Calculated properties

With GFN1-xTB (tight binding), we obtain for ordered In0.5Ga0.5N (Pmn21) a bulk modulus B0 of 87 GPa. Calculations on a (111) film of LaBi3 (about 9 Å thick, with In for the outermost Bi) with DFT (PBE) yield a computed Eg of 0.00 eV. With rVV10, we obtain for ordered W0.5Mo0.5O3 (Pm) a lowest Γ-point phonon frequency excluding acoustic modes (imaginary reported as negative) of 81.17 cm-1. Calculations on the corundum-type In2O3 (0001) surface (R-3c) (9.8 Å thin film) with DFT (PBEsol) yield a valence band maximum below the vacuum level of 7.05 eV. Experimentally, In2O3 (Ia-3) has an ionisation energy of 8.15 eV. Calculations on ordered W0.75Mo0.25S1.25Te0.25Se0.5 (Pm) with GFN1-xTB (tight binding) (remark: doubtful: it relaxed to a cell whose proportions differ from the given one's by over 8%) yield an effective mass of electrons of 0.84 m_0. Calculations on Ga3AlS6 (Cm) with DFT (PBE) yield an a-axis length of 15.59 Å, a cell length b of 3.672 Å and a c-axis lattice parameter of 7.093 Å. Calculations on the Ga_P⁰ defect (site 2 of 2) in ordered GaP0.5As0.5 (R3m) (32-atom supercell, referenced to the pure elements) with DFT (PBEsol) yield an E_f of 2.12 eV. With RPBE, we obtain for the Al_Sb⁰ defect (next to 3 Al and 1 Ga) in ordered Ga0.4Al0.6As0.6Sb0.4 (P1) (30-atom supercell, referenced to the pure elements) (remark: doubtful: it includes the strain energy of another functional's geometry) an E_f of 2.14 eV. With MACE-MPA-0 (machine-learned potential), we obtain for the InN3Ti2 (10-10) surface (P-3m1) (8.0 Å thin film) a γ_surf of 1.23 J m⁻². With DFT (PBE), we obtain for Mg2Zn3O5 (R3m) an E_f of -1.91 eV/atom. Calculations on HfTaN2 (P-6m2) with DFT (PBE) yield a bulk modulus B0 of 293 GPa. Calculations on WVS2Te2 (P3m1) with vdW-DF yield an electronic DOS in a window of about ±0.4 eV centered on the Fermi energy of 0.323 states/eV per atom, a spin polarisation near the Fermi level of -23.83 % and a max. atomic spin moment ms of 0.688 μ_B. Calculations on C substituting for N (site 3 of 8) in GeSi5N8 (Pm) (1 in 16) with DFT-LDA yield a net magnetic moment of the simulation cell (spin only) of 1 μ_B and a max. atomic spin moment ms of 0.734 μ_B. Calculations on ordered Mg0.5Zn0.5S (R3m) with HSE06@PBE yield a computed Eg of 3.57 eV. Calculations on the ordered Mg0.5Zn0.5O (110) surface (P4/mmm) (12.7 Å thin film) with r2SCAN meta-GGA yield a computed direct band gap of 3.423 eV. In the lab, Mg0.5Zn0.5O (alloy, P63mc) shows a band gap of 4.5 eV (film). Calculations on YAlScGaN4 (Cm) with DFT (PBE) yield a volume of 12.0 Å³ per atom.